Calculated properties

DFT-r2SCAN gives LiCaBr3 [No. 44] a magnetization M of 0.00 Bohr magnetons per atom.
Measurements on BiSbO4 (C2/c) find a volume of 12.86 Å³/atom (293 K, diffraction). DFT-r2SCAN predicts that kyawthuite (BiSbO4) [C2/c] has a V/N of 13.1 A^3/atom.